| Crystal | Symmetry | System | experiment | Theory | Remark | Result |
|---|---|---|---|---|---|---|
| hexagonal diplatinum silicide (101̄0) | - | 16.9 Å thick layer | - | vdW-DF2 | doubtful: it includes the strain energy of another functional's geometry | surface energy 1.01 J/m2 |
| AgCo (112̄0) | P6̄m2, no. 187 | 6.7 Å thick layer | - | DFT-PBEsol | - | surface energy 1.29 J/m2 |
| ordered Al₀.₂₅In₀.₇₅N | P6₃mc, no. 186 | - | - | MACE-MPA-0+D3(BJ) (machine-learned potential) | - | energy of mixing from InN and AlN in the P63mc structure 17.96 meV/atom |
| Ni₂CoRuSi₈ | P2/m, no. 10 | substitutional Zn on the Ni site (site 2 of 2), 1/4 substitution | - | DFT (LDA) | - | density of states within about 0.4 eV of the Fermi level 0.297 states/eV per atom |
| HfO₂ (hafnium oxide) | P4₂/nmc, no. 137 | (100) surface plane, 7.2 Å thick layer | HfO2 (phase not stated): electron affinity 2.7 eV | HSE06@PBE | - | electron affinity 1.60 eV |
| zinc-blende indium phosphide | - | - | band gap 1.34 eV (zincblende, 298 K, direct) | DFT-PBEsol | - | calculated band gap 0.35 eV |
| GaAlP2 | P3m1 | neutral Ga vacancy, 36-atom cell, from the pure elements | - | PBE+D3 | doubtful: it includes the strain energy of another functional's geometry | formation energy 4.51 eV |
| Sb2SeTe2 | R3m | sheet, 2 layers | bulk Sb2SeTe2 (alloy, R-3m): band gap 0.38 eV (4.2 K, infrared transmission) | HSEsol | - | calculated smallest direct gap 0.579 eV |